Calculated properties

According to LAK, MnSe (R-3m) (at 2 GPa) has a highest spin moment of any atom of 4.347 μB. At the HSE06 level, MnGeS2 (C2/m) (-1.5% biaxial strain in the (001) plane, other dimensions held) shows a highest spin moment of any atom of 4.434 μB. According to PBE+U, Mn2KAs2O8 (R-3) has a highest spin moment of any atom of 4.360 μB. At the PBEsol level, La2CoCuSb4 (P-4m2) (-1.5% biaxial strain in the (001) plane) (remark: doubtful) shows a highest spin moment of any atom of 0.858 μB. At the HSE06 level, Sr2RuNbO6 (P4/mbm) shows a highest spin moment of any atom of 0.863 μB. According to PBE+U, Ni3Gd3Sb4 (Fdd2) has a highest spin moment of any atom of 6.920 μB. At the PBE level, SnPd3Mn2 (P-3m1) shows a highest spin moment of any atom of 4.000 μB. According to PBE, a sheet of NiClI has a highest spin moment of any atom of 1.334 μB. At the PBEsol+U level, Ta2NiO6 (P4_2/mnm) (spins alternating (001) planes) shows a highest spin moment of any atom of 1.714 μB and an energy with respect to the ferromagnetically initialized state of -0.19 meV per Ni atom. In experiments on Ta2NiO6 (P42/mnm), the ordered moment is 1.6 μB (for Ni, 1.5 K, neutron powder diffraction). According to HSE06, CrCuO2 (C2/m) (+1% biaxial strain in the (001) plane) has a highest spin moment of any atom of 2.882 μB. Experimentally, CrCuO2 (R-3m) has an ordered moment of 2.8 μB (for Cr, give or take 0.2, the largest moment of an elliptical helix, at 5 K, by neutron diffraction, on a single crystal). According to mBJ, KMgNiO6I (P312) (+3.6% biaxial strain in the (0001) plane, other dimensions held) has a highest spin moment of any atom of 1.828 μB. According to PBE+U, V4TlMn3O12 (Im-3) has a highest spin moment of any atom of 4.450 μB. At the r2SCAN level, Mn3Cu2SbO8 (R-3m) shows a highest spin moment of any atom of 4.050 μB. According to SCAN, ilmenite-type SnMnO3 has a highest spin moment of any atom of 4.508 μB. According to PBE, MnSbSe2I (C2/m) has a highest spin moment of any atom of 4.316 μB. According to HSEsol, Ce2S2Te (P-3m1) has a highest spin moment of any atom of 0.972 μB.